DFT results

[SevenNet-0 (machine-learned potential)] hexagonal Rh6MoTa (No. 187): volume = 15 Å³/atom
[HSE12] hexagonal Sn6Ga2Mn (No. 189) (remark: not the ground state): volume = 24 Å³/atom
[CHGNet 0.3.0 (machine-learned potential)] Ga4Sb3P (P-43m), -1.5% uniaxial strain along [111]: volume = 27 Å³/atom
[HSE] tetragonal AZTS (No. 121): volume = 23 Å³/atom
[GGA-PBEsol] monoclinic Au2K2RbCsSb2 (No. 6): volume = 36 Å³/atom
[MACE-MPA-0 (machine-learned potential)] antiferroelectric potassium cyanide (remark: doubtful: it relaxed to a cell whose proportions differ from the given one's by over 8%): volume = 23 Å³/atom
[GGA-PBEsol] rocksalt stannous sulfide: volume = 24 Å³/atom; vs observed: volume 24.39 Å³/atom (diffraction)
[rVV10] orthorhombic Hf6TeSe3 (No. 38), +1.5% isotropic strain within the (001) plane: volume = 23 Å³/atom
[rVV10] Hf3S4Te2 (C2/m): volume = 27 Å³/atom
[r²SCAN] tetragonal NiFe2Re (No. 123), P = 2.5 GPa: volume = 12 Å³/atom
[GGA-PBEsol] rhombohedral ZnFr4P2 (No. 166): volume = 43 Å³/atom
[PET-OMat-S (machine-learned potential)] trigonal ZnCd3Se2Te2 (No. 156): volume = 31 Å³/atom